Computed values

When Cu4Pd (P213) is calculated with PBE, the atomic volume is 13.2 Å^3/atom. When Cu4Pd (P42/m) is measured, the volume is 12.44 Å³/atom (diffraction).
We ran r2SCAN on BLiMgO3 (C2/c) and found that its atomic volume is 9.4 Å^3/atom.
We ran r²SCAN+rVV10 on AgSe2Sm (P-421m) and found that its atomic volume is 25.3 Å^3/atom.
We ran r2SCAN on PbFCl-type CaBrF (P4/nmm) and found that its atomic volume is 20.7 Å^3/atom.
When Ba3Pd2Au2 (Immm) is calculated with r2SCAN, the atomic volume is 30.0 Å^3/atom.
When GaS (R3m) is calculated with HSE06+D3, the atomic volume is 20.8 Å^3/atom. Experiment gives GaS (P63/mmc) a volume of 21.57 Å³/atom (diffraction).
When CrN3Th2 (Immm) is calculated with r²SCAN+rVV10, the atomic volume is 14.5 Å^3/atom.
When brucite-type H2MnO2 is calculated with r²SCAN+rVV10, the atomic volume is 8.7 Å^3/atom. In the lab, H2MnO2 (P-3m1) shows a volume of 8.20 Å³/atom (300 K, diffraction).
We ran PBE on NbS2 (R3m) and found that its atomic volume is 22.2 Å^3/atom.
We ran r2SCAN on Ca2ISb (R-3m) and found that its atomic volume is 34.9 Å^3/atom.
When Ba2H3(BH4) (P3m1) is calculated with r2SCAN, the atomic volume is 13.1 Å^3/atom.
We ran r2SCAN on Ba2BiCaO6 (Fm-3m) and found that its atomic volume is 16.2 Å^3/atom.
We ran r2SCAN on Mo6S8Tl (R-3) and found that its atomic volume is 19.6 Å^3/atom.
We ran r2SCAN on Cu2InLuO4 (Pnnm) and found that its atomic volume is 14.1 Å^3/atom.
We ran r²SCAN+rVV10 on AgBaBi (P4/nmm) and found that its atomic volume is 32.4 Å^3/atom. In the lab, AgBaBi (P63/mmc) shows a volume of 32.17 Å³/atom (293 K, diffraction).
We ran r2SCAN on Hf2V3Os (R-3m) and found that its atomic volume is 16.1 Å^3/atom.
We ran r2SCAN on BrNaO3 (P213) and found that its atomic volume is 14.8 Å^3/atom. In experiments on it, the volume is 15.09 Å³/atom (diffraction).
When LaScGa (I4/mmm) is calculated with PBE, the atomic volume is 26.7 Å^3/atom.
We ran r2SCAN on Ca2BiI (Fd-3m) and found that its atomic volume is 36.0 Å^3/atom.
When AcTiRh (P4/nmm) is calculated with r2SCAN, the atomic volume is 23.8 Å^3/atom.
We ran r²SCAN+rVV10 on BaO2Zn (P3121) and found that its atomic volume is 16.6 Å^3/atom. Experimentally, it has a volume of 16.84 Å³/atom (diffraction).
When Fe2Ge2Y (I4/mmm) is calculated with r2SCAN, the atomic volume is 16.7 Å^3/atom.
We ran r²SCAN+rVV10 on HKSi2 (P3m1) and found that its atomic volume is 19.7 Å^3/atom.
When Mg2PtSi (P63/mmc) is calculated with r2SCAN, the atomic volume is 16.9 Å^3/atom. In the lab, it shows a volume of 16.73 Å³/atom (diffraction).
We ran r²SCAN+rVV10 on P2Y (P21/c) and found that its atomic volume is 19.6 Å^3/atom.
When Na3InCl6 (P-31c) is calculated with r²SCAN+rVV10, the atomic volume is 24.9 Å^3/atom.
When K4BeP2 (R-3m) is calculated with r²SCAN+rVV10, the atomic volume is 31.6 Å^3/atom. When it is measured, the volume is 32.36 Å³/atom (diffraction).
When BiHoNi (P4/nmm) (spin-restricted) is calculated with r2SCAN, the atomic volume is 22.0 Å^3/atom.
We ran r²SCAN+rVV10 on Au3NbSe4 (P-43m) and found that its atomic volume is 27.0 Å^3/atom.
When 1T-CCl2Sc2 is calculated with r2SCAN, the atomic volume is 18.7 Å^3/atom.
We ran r²SCAN+rVV10 on ScSe2Tl (P63/mmc) (spin-restricted) and found that its atomic volume is 25.6 Å^3/atom.
When BiPtSb (P213) is calculated with r²SCAN+rVV10, the atomic volume is 24.0 Å^3/atom.